Formula, Space group, Case, Functional, Remark, Result, observed
Sn4CuAu3(100) surface, C2/m, 10.8 Å thick film, DFT (LDA), doubtful, electronic density of states near the Fermi level (within about 0.2 eV) 0.467 states/eV per atom, -
B2 LiMg(110) surface, Pm-3m, 14.5 Å thick film, DFT-PBEsol, -, electronic density of states near the Fermi level (within about 0.2 eV) 0.507 states/eV per atom, -
V(110) surface, Im-3m, 12.6 Å thick film, DFT-r2SCAN, -, electronic density of states near the Fermi level (within about 0.2 eV) 1.533 states/eV per atom, -
Nb, Im-3m, "(111) surface, 7.5 Å film", rev-vdW-DF2, -, electronic density of states near the Fermi level (within about 0.2 eV) 1.058 states/eV per atom, -
AlCuTa2, Pmmm, -, DFT-PBEsol, -, electronic density of states near the Fermi level (within about 0.2 eV) 0.524 states/eV per atom; mean Fermi speed 3.763 10⁵ m/s; isotropic shear modulus μ (Hill approximation) 71.73 GPa; Young's modulus (Voigt–Reuss–Hill average) 190.2 GPa; Poisson's ratio (Hill) 0.326; polycrystalline longitudinal sound velocity 4.775 km s⁻¹, -
β-LiPb, Pm-3m, "(110) surface, 17.6 Å film", PBE+SOC, doubtful, electronic density of states near the Fermi level (within about 0.2 eV) 0.362 states/eV per atom, -
CSi7, Cm, -, DFT-r2SCAN, -, electronic density of states near the Fermi level (within about 0.2 eV) 0.032 states/eV per atom, -
MoFeSi2, P21, -, DFT-PBEsol, -, electronic density of states near the Fermi level (within about 0.2 eV) 0.790 states/eV per atom; DOS spin polarization near EF 3.85 %; highest spin moment of any atom 0.308 Bohr magnetons, -
tetrataenite (FeNi), -, "(110) surface, 8.7 Å thick film", DFT-PBEsol, -, electronic density of states near the Fermi level (within about 0.2 eV) 0.917 states/eV per atom; highest spin moment of any atom 2.915 Bohr magnetons, -
LaRu2P2, I4/mmm, "(101) surface, 11.3 Å film", DFT-PBEsol, -, electronic density of states near the Fermi level (within about 0.2 eV) 0.675 states/eV per atom, -
CuAl, -, "slab cut parallel to the (100) plane, ~9 Å thick, outermost Al replaced by Pt", DFT-PBE, doubtful, electronic density of states near the Fermi level (within about 0.2 eV) 0.311 states/eV per atom, -
BiNbCl, P3m1, "ultrathin sheet, 1 ML", DFT (LDA), -, electronic density of states near the Fermi level (within about 0.2 eV) 0.564 states/eV per atom, -
VWHfC3(11-20) surface, P3m1, 7.8 Å thick film, DFT-PBE, -, electronic density of states near the Fermi level (within about 0.2 eV) 0.447 states/eV per atom, -
ReW3S6Se2, Cm, "ultrathin sheet, 2-layer stack", PBE+D3(BJ), -, electronic density of states near the Fermi level (within about 0.2 eV) 0.353 states/eV per atom, -
SnTaS4, P2/m, "ultrathin sheet, 1 ML", rev-vdW-DF2, -, electronic density of states near the Fermi level (within about 0.2 eV) 0.443 states/eV per atom, -
CuSr2O4(001) surface, I4/mmm, 6.0 Å thick film, DFT-PBE, doubtful, electronic density of states near the Fermi level (within about 0.2 eV) 0.326 states/eV per atom, -
SnNi2Li, Fm-3m, -, DFT-PBE, -, electronic density of states near the Fermi level (within about 0.2 eV) 0.636 states/eV per atom; mean Fermi speed 5.216 10⁵ m/s, -
Cu(111) surface, -, 10.3 Å thick film, DFT-r2SCAN, -, electronic density of states near the Fermi level (within about 0.2 eV) 0.298 states/eV per atom, -
FeB-type TiSi, Pnma, "(100) surface, 6.5 Å film", DFT (LDA), doubtful, electronic density of states near the Fermi level (within about 0.2 eV) 0.580 states/eV per atom, -
SnFeRu2, Fm-3m, -, WC, -, electronic density of states near the Fermi level (within about 0.2 eV) 0.642 states/eV per atom; mean Fermi speed 3.375 10⁵ m/s; DOS spin polarization near EF 63.57 %; highest spin moment of any atom 2.989 Bohr magnetons, "ordered moment = 3.16 μB (for Fe, at 15 K, by neutron diffraction, on a powder)"
CuSr2O3, Immm, -, DFT-PBEsol, -, electronic density of states near the Fermi level (within about 0.2 eV) 0.116 states/eV per atom, -
PtTe(11-20) surface, R-3m, 4.0 Å thick film, DFT-PBE, -, electronic density of states near the Fermi level (within about 0.2 eV) 0.702 states/eV per atom, -
VTiHfN3(11-20) surface, P3m1, 6.1 Å thick film, DFT-PBE, doubtful, electronic density of states near the Fermi level (within about 0.2 eV) 0.539 states/eV per atom, -
Sn2CuCo, P-3m1, -, DFT-PBEsol, -, electronic density of states near the Fermi level (within about 0.2 eV) 0.639 states/eV per atom, -
SnSiGe2, P3m1, -, rev-vdW-DF2, -, electronic density of states near the Fermi level (within about 0.2 eV) 0.078 states/eV per atom, -
Ru2NbTa(110) surface, P4/mmm, 8.7 Å thick film, DFT-PBE, -, electronic density of states near the Fermi level (within about 0.2 eV) 1.043 states/eV per atom, -
β-NiAs2(100) surface, -, 4.7 Å thick film, DFT-PBEsol, -, electronic density of states near the Fermi level (within about 0.2 eV) 0.637 states/eV per atom, -
NbTa2N3(010) surface, Amm2, 5.9 Å thick film, DFT-r2SCAN, -, electronic density of states near the Fermi level (within about 0.2 eV) 0.543 states/eV per atom, -
TiN(110) surface, -, 4.5 Å thick film, vdW-DF, -, electronic density of states near the Fermi level (within about 0.2 eV) 0.541 states/eV per atom, -
Al5In(010) surface, C2/m, 9.1 Å thick film, DFT-PBE, doubtful, electronic density of states near the Fermi level (within about 0.2 eV) 0.583 states/eV per atom, -
CaN2(100) surface, I4/mmm, 3.5 Å thick film, DFT-PBEsol, -, electronic density of states near the Fermi level (within about 0.2 eV) 0.475 states/eV per atom, -
IrGe, Pnma, "(010) surface, 3.6 Å film", WC, -, electronic density of states near the Fermi level (within about 0.2 eV) 0.654 states/eV per atom, -